Calculated properties

Crystal  Space group  System  Method  Remark  Result  experimental value
LaYTi2O6  P-3m1, trigonal  -  r²SCAN  -  calculated band gap Eg 0.00 eV  -
LaScAl2O6  R32, rhombohedral  -  GGA-PBE  -  hole effective mass (harmonic mean over directions) 0.999 mₑ  -
HfZrS4  -  nanosheet, biaxial strain ε∥ = -3%  PW91  -  CBM depth below vacuum 5.41 eV  -
Heusler NiCo2Ge  Fm-3m, cubic  -  GGA-PBEsol  -  V/N 10.9 Å³/atom  -
FeScO3  R32, rhombohedral  -  HSE  not the ground state  maximum spin magnetic moment on a single atom 4.037 μB  FeScO3 (R3c): ordered moment 3.71 μB (for Fe, roughly, at 5 K)
Al4P3As  Amm2, orthorhombic  -1% (001) biaxial strain  GGA-PBE  -  frequency of the lowest Γ-point optical mode (negative values denote imaginary frequencies) 83.66 cm-1; ⟨ε∞⟩ 8.441; directionally averaged long-wavelength refractive index 2.905  -
La2AuAgSb4  P-4m2, tetragonal  -  r²SCAN  -  near-Fermi-level density of states (DOS, window half-width ≈ 0.2 eV) 0.221 states/eV per atom  -
Ni3Fe  R-3m  -  MEAM (force field)  -  V/N 11.2 Å³/atom  Ni3Fe (Pm-3m): volume 11.14 Å³/atom (diffraction)
Cd2HgZnSe4  Cm  -  PET-OMat-S (machine-learned potential)  without LO-TO splitting  maximum zone-center phonon frequency (no LO-TO splitting) 195 cm-1  -
Ba2InAsO6  P4/mmm, tetragonal  -  PET-OMat-S (machine-learned potential)  -  V/N 14.3 Å³/atom  -
ZrRu2N3  P-3m1, trigonal  -  PET-OMat-S (machine-learned potential)  without LO-TO splitting  maximum zone-center phonon frequency (no LO-TO splitting) 595 cm-1  -
AlN  F-43m  -  r²SCAN  -  GH 131.2 GPa; VRH Young's modulus 326.2 GPa; elastic stiffness coefficient c11 307.5 GPa; elastic stiffness coefficient c12 163.1 GPa; elastic stiffness coefficient c44 195.7 GPa  AlN (P63mc): shear modulus 135 GPa (isotropic average of measured elastic constants), Young's modulus 310 GPa (ceramic, 99.8% purity)